First-principles data

Crystal; Space group; Case; expt.; Functional; Theoretical electronic band gap [eV]
ScNa₂PS₄; P2/m; -; -; AK13; 1.7
Pb6CdSe7; I4/mmm; -; -; GW (G0W0@r2SCAN); 0.9
Rb₃KSeSO₆; P3m1; -; -; DFT (PBEsol); 4.2
Pb₂Sn₂SeTe₃; R3m; -; -; r2SCAN+rVV10; 0.4
Ca₂NI; P6₃/mmc; biaxial ε∥ = +2%, (10-10) plane; -; B3LYP; 3.8
intermetallic Ti₂Mg; C2/m; -; -; DFT (PBEsol); 0.0
MgCu2SnSe3Te; Cm; -; -; DFT (r2SCAN); 0.2
Cs3KCu3Ag; Pmm2; -; -; hybrid DFT (HSE06); 0.0
B₄P₂AsSb; P-4m2; -; -; DFT (PBEsol); 0.6
zirconium titanium tin sulfide ZrTi₂SnS₈; P2/m; -; -; HSE12s; 0.7
magnesium cadmium lead phosphide MgCdPb₂P₄; I-4; -; -; hybrid DFT (HSE06); 0.6
intermetallic Pd₉In₂Sn; P-3m1; -; -; DFT (PBEsol); 0.0
TiTa2Nb3; P4/mmm; -; -; hybrid DFT (HSE06); 0.0
calcium copper oxide Ca₂CuO₃; Immm; [001] axis strained uniaxially by +1.5%; unstrained Ca2CuO3 (Immm): band gap = 1.7 eV (electron spectroscopy); TPSS; 0.0
W3S2Se4; P3m1; on the lattice of Pt3S2Se4; -; HISS; 0.0
Pb₃SnF₄Br₄; Cm; [010] axis strained uniaxially by +0.8%; -; DD-RSH-CAM+SOC; 3.5